DFT results

Crystal & Space group & Case & experiment & Functional & Volume [Å3/atom] \\
\hline
yttrium vanadium selenide (YVSe4) & I4_1/amd, no. 141 & - & - & PET-OMAD-S (machine-learned potential) & 26.9 \\
alpha-B & R-3m & +2.4% biaxial strain in the (0001) plane & unstrained B (R-3m): volume 7.32 Å³/atom (diffraction) & MACE-MPA-0+D3(BJ) (machine-learned potential) & 7.3 \\